{"formula": "Cu2O", "sg": "Pn-3m", "case": "+1.5% uniaxial strain along [001]", "xc": "PBE+D3(BJ)", "lowest optical phonon frequency at Γ (imaginary shown as negative) [cm^-1]": 63.88}
{"formula": "CoNi3B2", "sg": "Fmm2", "case": "-3% uniaxial strain along [001]", "xc": "GGA-PBE", "volume per atom [A^3/atom]": 8.6}
{"formula": "W3MoSe8", "sg": "P-6m2", "case": "-0.5% (0001) biaxial strain", "xc": "GFN1-xTB (tight binding)", "volume per atom [A^3/atom]": 18.9}
{"formula": "TaCrN2", "sg": "P4/mmm", "case": "+1.5% (001) biaxial strain", "xc": "GGA-PBEsol", "density of states within about 0.2 eV of the Fermi energy [states/eV per atom]": 0.452, "mean Fermi speed [10⁵ m/s]": 6.125, "spin polarisation near the Fermi level [%]": 9.23, "largest local spin magnetic moment μ_spin [μB]": 2.345, "strain energy per atom [meV atom⁻¹]": 8.911, "average in-plane normal stress (+ tensile, − compressive) [GPa]": 9.867}
{"formula": "nickel disilicide (NiSi2)", "sg": "Fm-3m", "xc": "SCAN", "density of states within about 0.2 eV of the Fermi energy [states/eV per atom]": 0.275, "mean Fermi speed [10⁵ m/s]": 6.647}
{"formula": "rock-salt mercuric selenide", "xc": "MS2", "remark": "doubtful: it includes the strain energy of another functional's geometry", "enthalpy of formation [eV atom⁻¹]": -0.06, "experiment": "HgSe (F-43m): formation enthalpy -46 kJ/mol (298 K, thermochemical tables)"}
{"formula": "MnCoPd3Ni3", "sg": "P-4m2", "xc": "GGA-PBEsol", "magnetization M [μB/atom]": 1.07}
{"formula": "InAl3C3", "sg": "P-6m2", "case": "[0001] axis strained uniaxially by +1%", "xc": "PBE+D3+SOC", "density of states within about 0.2 eV of the Fermi energy [states/eV per atom]": 0.268}
{"formula": "WMoN2", "sg": "P-6m2", "case": "P-6m2 order with 12% unlike pairs", "xc": "GGA-PBEsol", "volume per atom [A^3/atom]": 9.9}
{"formula": "ZnGa4", "sg": "Ccce", "xc": "GGA-PBEsol", "enthalpy of formation [eV atom⁻¹]": 0.03}
{"formula": "AlTaCo6", "sg": "P4/mmm", "xc": "DFT-LDA", "density of states within about 0.2 eV of the Fermi energy [states/eV per atom]": 1.293, "spin polarisation near the Fermi level [%]": -23.44, "largest local spin magnetic moment μ_spin [μB]": 0.637}
{"formula": "LaLuTa2S8", "sg": "Cm", "xc": "GGA-PBE", "mean distance between the lutetium site and the 5 closest atoms [Å]": 2.684}
{"formula": "Sn2GeSi", "sg": "P-4m2", "xc": "PET-OMat-S (machine-learned potential)", "C44 [GPa]": 39.35, "ν (Hill average)": 0.233, "Vickers hardness HV from an empirical formula [GPa]": 4.679, "longitudinal wave speed cL in a polycrystal [km s⁻¹]": 4.290, "transverse acoustic velocity vT in polycrystalline form [km s⁻¹]": 2.530, "Debye temperature from elastic wave velocities [K]": 271.7}
{"formula": "MoTaAs3", "sg": "C2/m", "case": "[100] axis strained uniaxially by +1%", "xc": "PET-MAD-S 1.6 (machine-learned potential)", "strain energy per atom [meV atom⁻¹]": 0.667, "tension-positive uniaxial stress [GPa]": 1.139}
{"formula": "tungsten disulphide (WS2)", "case": "two-dimensional crystal, -0.5% uniaxial strain along the shortest lattice vector", "xc": "HSE06 hybrid DFT", "calculated minimum vertical band gap [eV]": 2.326}
{"formula": "zinc-blende aluminium phosphide", "case": "+3.6% [110] uniaxial strain, lateral dimensions fixed", "xc": "GGA-PBE", "lowest optical phonon frequency at Γ (imaginary shown as negative) [cm^-1]": 402.3}